Simulation summary

Q: What does DFT-r2SCAN give for HgCsBr3 in Pm-3m, cubic (-2% uniaxial strain along [111])?
A: The energy relative to the unstrained cell is 1.150 meV/atom and the uniaxial stress, positive in tension is -0.508 GPa.

Q: What does DFT-PBE give for Sn4Cu3Au in P2/m, monoclinic (-0.8% biaxial strain in the (001) plane)?
A: The volume is 20.4 Å³/atom.

Q: What does DFT-HSE06 give for TiZrHfSiO8 in P2, monoclinic?
A: The computed smallest direct gap is 4.269 eV.

Q: What does PBE0@PBE give for an isolated sheet of BiSb3S6?
A: The computed smallest direct gap is 2.546 eV.

Task: estimate the PET-OMat-S (machine-learned potential) result for TiNiAl4 in Amm2 (+4.5% shear strain between [100] and [001]).
Answer: energy relative to the unstrained cell 8.222 meV/atom and shear stress 3.959 GPa

Task: estimate the DFT-PBE result for ordered Mg0.25Zn0.75O in P3m1, trigonal.
Answer: density 4.802 g/cm³, mean distance to the nearest neighbour 1.997 Å, lattice constant a 3.288 Å, lattice constant c 10.50 Å and mean distance from the Zn site to its 4 nearest neighbours 2.003 Å

Q: What does rev-vdW-DF2 give for H in Cmce, orthorhombic?
A: The density is 0.141 g/cm³, the mean distance to the nearest neighbour is 0.751 Å and the shortest distance from H to another atom is 0.751 Å.
Experimentally, H2 (solid, P63/mmc) has a density of 86.503 kg/m³ (13.803 K, para-hydrogen, at triple point).

Q: What does r²SCAN+rVV10 give for NiPSe3 in R3 (-1.5% biaxial strain in the (0001) plane)?
A: The electron effective mass is 1.21 m_e.

Task: estimate the DFT (LDA) result for a sheet of ZrS2 (+4.8% uniaxial strain in its plane, at right angles to a shortest lattice vector, other dimensions held).
Answer: lowest optical phonon at the zone centre (negative if imaginary) 141.2 cm⁻¹

Q: What does DFT-PBEsol give for Al3Ti in Pmm2, orthorhombic?
A: The volume is 15.9 Å³/atom.

Task: estimate the DFT-PBE result for Cu4MgS5 in R3m, rhombohedral.
Answer: computed band gap 0.00 eV

Q: What does AM05 give for Fe3RuC4 in R3, rhombohedral (-2.25% biaxial strain in the (11-20) plane, other dimensions held) (remark: doubtful: the gap is so narrow that the bands may be inverted)?
A: The electron effective mass is 1.40 m_e.

Task: estimate the rev-vdW-DF2 result for MoO3 in Cmcm, orthorhombic.
Answer: volume 12.7 Å³/atom
As measured, MoO3 (Pnma) has a volume of 12.69 Å³/atom (diffraction).

Q: What does DFT (LDA) give for an isolated sheet of GaSbSe3 (+3% biaxial strain in its plane)?
A: The work function is 4.59 eV.

Task: estimate the SevenNet-l3i5 (machine-learned potential) result for AuAgSn8 in C222 (+1.5% biaxial strain in the (001) plane).
Answer: energy relative to the unstrained cell 1.881 meV/atom and mean in-plane stress, positive in tension 0.740 GPa

Task: estimate the AM05 result for Pb2SbNbO6 in Amm2, orthorhombic.
Answer: computed band gap 0.45 eV